{"formula": "Mg₂HgF₆", "sg": "P4₂/mnm", "xc": "G₀W₀@r2SCAN (with r2SCAN's spin-orbit coupling added)", "calculated least direct gap by G0W0 with spin-orbit coupling [eV]": 7.18, "calculated excess of the least direct gap over the band gap by G0W0 with spin-orbit coupling [eV]": 0.48}
{"formula": "KScH₂As₂O₈", "sg": "C2/c", "xc": "HSE06 hybrid DFT", "calculated band gap [eV]": 6.1}
{"formula": "Mg₂NbN₃", "sg": "C2/c", "xc": "r2SCAN meta-GGA", "formation energy [eV per atom]": -1.2}
{"formula": "MgVO₂", "sg": "R-3m", "xc": "r2SCAN+U", "remark": "without scattering by spins", "lattice thermal conductivity along a at 300 K by the Boltzmann equation in r2SCAN+U [W/(m K)]": 30.14, "lattice thermal conductivity along b at 300 K by the Boltzmann equation in r2SCAN+U [W/(m K)]": 30.14, "lattice thermal conductivity along c at 300 K by the Boltzmann equation in r2SCAN+U [W/(m K)]": 32.71, "lattice thermal conductivity in its best direction at 300 K by the Boltzmann equation in r2SCAN+U [W/(m K)]": 32.71, "mean lattice thermal conductivity with one isotope of each element at 300 K by the Boltzmann equation in r2SCAN+U [W/(m K)]": 32.83}
{"formula": "NbI₂Br₂", "sg": "Immm", "case": "scheme: MBD-FI, parts: chains", "xc": "HSE06 without dispersion (on r2SCAN+D3's structures)", "binding energy of chains in HSE06 without a dispersion term [meV/Å]": -2}
{"formula": "Zr2TaC2", "sg": "C2/c", "xc": "r2SCAN, with independent particles", "film's extinction coefficient k at 248 nm": 2.07, "film's refractive index n at 248 nm": 2.39}
{"formula": "Zr₄NbC₅", "sg": "C2/m", "xc": "r2SCAN meta-GGA", "resistivity at 300 K of a square wire 8 nm wide in r2SCAN [μΩ cm]": 42.1}
{"formula": "TlTaSe₃", "sg": "Pnma", "xc": "r2SCAN+rVV10", "calculated band gap [eV]": 0.4}
{"formula": "MgBeS₂", "sg": "Pna2₁", "xc": "r2SCAN meta-GGA", "Debye mean of the sound speeds [km/s]": 4.45, "highest sound speed in any direction [km/s]": 7.72, "lowest sound speed in any direction [km/s]": 3.62, "acoustic impedance of a polycrystal [MRayl]": 16.5, "least lattice thermal conductivity at 300 K by Cahill's model [W/(m K)]": 1.03}
{"formula": "potassium dithionate", "sg": "P321", "xc": "r2SCAN+rVV10", "density [g/cm³]": 2.39, "energy above competing phases [meV/atom]": 38, "cohesive energy [eV/atom]": 4.32, "experimental value": "density 2.278 g/cm³ (hexagonal)"}
{"formula": "Y₃MoO₆", "sg": "R-3", "xc": "r2SCAN+U", "free path beyond which half of the heat is carried at 300 K by the Boltzmann equation in r2SCAN+U [nm]": 109.7, "share of the heat-carrying phonons' scattering that is by four-phonon collisions at 300 K by the Boltzmann equation in r2SCAN+U [%]": 2.1}
{"formula": "Sc₂(SeO₃)₂(SeO₄)", "sg": "P2₁/c", "case": "gap: own, wavelength: 266, thickness: 500", "xc": "r2SCAN with independent particles and r2SCANh's gap", "spread of the onset of absorption between polarisations [eV]": 0.11, "absorption coefficient at 266 nm [per μm]": 0.00, "limiting solar efficiency of a film 500 nm thick [%]": 0.0, "electronic permittivity by independent particles": 3.29, "Abbe number": 36.2}
{"formula": "platinum digermanide", "sg": "Pnnm", "xc": "Eliashberg theory (on r2SCAN's linear response, with PBEsol's spin-orbit correction)", "product of λ and the phonons' mean square energy in r2SCAN, with any correction for spin-orbit coupling [meV²]": 122, "logarithmic mean energy of the phonons that couple in r2SCAN, with any correction for spin-orbit coupling [meV]": 12.8}
{"formula": "Cu₂HgSiTe₂S₂", "sg": "C2", "xc": "r2SCAN+rVV10", "shear modulus [GPa]": 26, "Young's modulus [GPa]": 69}
{"formula": "BaLa2O4", "sg": "Pnma", "xc": "HSE06, with a core hole and no reference", "mean O 1s binding energy with a core hole in HSE06 [eV]": 525.79}
{"formula": "SrTi₂Nb₂O₆", "sg": "P4/mmm", "xc": "Boltzmann equation in r2SCAN", "remark": "without scattering by electrons; metallic, and in good metals electrons carry most of the heat; the lattice part leaves out scattering by electrons, so may be too high", "ratio of the lattice thermal conductivity in r2SCAN at 300 K in the best direction to that in the worst": 1.83, "lattice thermal conductivity in r2SCAN at 300 K in the worst direction [W/(m K)]": 3.43, "mean lattice thermal conductivity at 300 K by the Boltzmann equation in r2SCAN [W/(m K)]": 5.34}
{"formula": "Bi2O2(C4O4)", "sg": "C2/m", "xc": "rev-vdW-DF2", "volume [Å³ per atom]": 13}
{"formula": "LiEuSn", "sg": "Pnma", "xc": "r2SCAN meta-GGA", "largest atomic moment [μB]": 6.83, "magnetisation [T]": 0.00, "size of the spin polarisation at Fermi level [%]": 0.00, "lead of parallel spins over the best other order [meV per magnetic atom]": -25}
{"formula": "AgHg₂AlS₄", "sg": "I-42m", "xc": "an optimally tuned hybrid (PBE-based)", "tuned share of exact exchange at short range [%]": 28.2, "spread of the Wannier function that it's tuned on [Å²]": 2.05}
{"formula": "(10-11) Ti₆ON surface", "sg": "P-31c", "xc": "r2SCAN meta-GGA", "surface energy [J/m²]": 2.4}
{"formula": "Mg₂MnTiO₅", "sg": "Ima2", "xc": "r2SCAN+U", "density [g/cm³]": 3.74, "energy above competing phases [meV/atom]": 111}
{"formula": "CdZn₄O₅", "sg": "P3m1", "case": "temperature: 300, mass of: Cd, mass: 24.3", "xc": "Boltzmann equation in the hybrid HSE06, with Cd's mass set to 24.3", "share of the lattice thermal conductivity that is tunnelling between modes at 300 K by the Boltzmann equation in HSE06, with one element's mass changed [%]": 2.21, "share of the heat-carrying phonons' scattering that is by four-phonon collisions at 300 K by the Boltzmann equation in HSE06, with one element's mass changed [%]": 10.6, "free path beyond which half of the heat is carried at 300 K by the Boltzmann equation in HSE06, with one element's mass changed [nm]": 60.4, "lattice thermal conductivity along a at 300 K by the Boltzmann equation in HSE06, with one element's mass changed [W/(m K)]": 25.08, "lattice thermal conductivity along b at 300 K by the Boltzmann equation in HSE06, with one element's mass changed [W/(m K)]": 25.08, "lattice thermal conductivity along c at 300 K by the Boltzmann equation in HSE06, with one element's mass changed [W/(m K)]": 15.36}
{"formula": "CaGeN", "sg": "C2/m", "case": "temperature: 300", "xc": "r2SCAN meta-GGA", "remark": "without scattering by electrons", "lattice thermal conductivity in its best direction at 300 K by the Boltzmann equation in r2SCAN [W/(m K)]": 6.27, "mean lattice thermal conductivity with one isotope of each element at 300 K by the Boltzmann equation in r2SCAN [W/(m K)]": 4.71, "lattice thermal conductivity along a at 300 K by the Boltzmann equation in r2SCAN [W/(m K)]": 3.21, "lattice thermal conductivity along b at 300 K by the Boltzmann equation in r2SCAN [W/(m K)]": 4.50, "lattice thermal conductivity along c at 300 K by the Boltzmann equation in r2SCAN [W/(m K)]": 5.03}
{"formula": "RbCrSnS₄", "sg": "Pm", "xc": "PBEsol+U, on the structure from r2SCAN+rVV10, of the electrons alone, at long wavelengths", "birefringence": 0.791, "refractive index": 2.464}
{"formula": "MgZr3", "sg": "Pm-3n", "case": "(110) surface", "xc": "r2SCAN meta-GGA", "surface energy [J/m²]": 1.6}
{"formula": "matlockite (lead chloride fluoride)", "xc": "r2SCAN+rVV10", "volume [Å³ per atom]": 20, "experimental value": "volume 20.40 Å³/atom (diffraction)"}
{"formula": "chalcopyrite Ga2AsP", "sg": "I-42d", "xc": "phonons at Γ and the response to a field (r2SCAN+rVV10)", "static permittivity, as AMSET was given it": 12.2, "polar phonon's effective energy [meV]": 43}
{"formula": "RaAg2GeS4", "sg": "I-42m", "xc": "r2SCAN+rVV10", "formation energy [eV per atom]": -0.9}
{"formula": "Li₅PdZn", "sg": "R3m", "xc": "r2SCAN meta-GGA", "formation energy [eV per atom]": -0.2}
{"formula": "Mg₃In₂S₆", "sg": "R3", "xc": "DFT (PBEsol)", "shear modulus [GPa]": 15, "Young's modulus [GPa]": 40}
{"formula": "K₂NaAlAs₂", "sg": "Ibam", "xc": "r2SCAN+rVV10", "shear modulus [GPa]": 17, "Young's modulus [GPa]": 42}
{"formula": "Cu₂ZnSiSe₃S", "sg": "Cm", "xc": "Boltzmann equation in r2SCAN", "share of the lattice thermal conductivity that is tunnelling between modes at 300 K by the Boltzmann equation in r2SCAN [%]": 2.06, "ratio of the best direction's lattice thermal conductivity to the worst's at 300 K by the Boltzmann equation in r2SCAN": 1.04, "lattice thermal conductivity in its worst direction at 300 K by the Boltzmann equation in r2SCAN [W/(m K)]": 5.21, "mean width of the phonons, as a share of their frequency, at 300 K by the Boltzmann equation in r2SCAN [%]": 2.41, "mean lattice thermal conductivity at 300 K by the Boltzmann equation in r2SCAN [W/(m K)]": 5.28}